Calculated properties

GeSn₂S₃Se₃ [P3m1] | rev-vdW-DF2 | average volume per atom 23.6 Å³/atom
AgMo [R-3m] | r²SCAN+rVV10 | N(E) within ~0.2 eV of EF 0.717 states/eV per atom | mean Fermi velocity ⟨vF⟩ 6.312 10⁵ m/s
W2MoO9 [P-3m1], -1.5% uniaxial strain along [0001] | SevenNet-l3i5 (machine-learned potential) | ΔE vs. the undeformed cell 1.616 meV per atom | axial stress under uniaxial loading (tensile positive) -2.371 GPa
AlInO₃ [R3c] | GGA-PBEsol | enthalpy of formation -2.31 eV/atom
TiO2 [P63/mmc] | LDA | average volume per atom 23.7 Å³/atom [experiment: TiO2 (P42/mnm): volume = 10.41 Å³/atom (diffraction)]
AlScN₂ [P3m1] | GGA-PBEsol (remark: doubtful) | average electron effective mass 0.80 m_e
face-centered cubic Pt | EAM (force field) | bulk modulus K 281 GPa [experiment: bulk modulus = 273 GPa (300 K, Vinet fit, IXS)]
ZnSiS₃ [Cc] | GGA-PBEsol | unit cell dimension a 6.192 Å | unit-cell parameter b 11.12 Å | c-axis lattice parameter 6.056 Å | density 3.099 g/cm³ | ⟨dNN⟩ 2.138 Å | conventional unit cell angle β 102.9 °
NiAg2 [I4/mmm] | WC | mean Fermi velocity ⟨vF⟩ 4.648 10⁵ m/s
AlGa₃O₆ [R3], -3% biaxial strain in the (0001) plane | GGA-PBE | strain along the (0001) plane normal 2.026 %
TaSTe [P-6m2] | rev-vdW-DF2 | calculated band gap 0.00 eV
AlInAu [F-43m] | SevenNet-0 (machine-learned potential) | average volume per atom 21.8 Å³/atom
HgNa₄Sb₂ [R-3m] | LDA | average volume per atom 31.3 Å³/atom
3R-MoSSe [R3m] | PW91 (remark: doubtful: it includes the strain energy of another functional's geometry) | enthalpy of formation -0.77 eV/atom
Zn₂Hg₂CdS₅ [Imm2], -0.75% biaxial strain in the (010) plane | PBE+D3(BJ) | harmonic mean of the directional hole effective masses 0.241 m_e
rhombohedral BiAlO3 [R3c] | GGA-PBE | calculated Eg (direct) 2.798 eV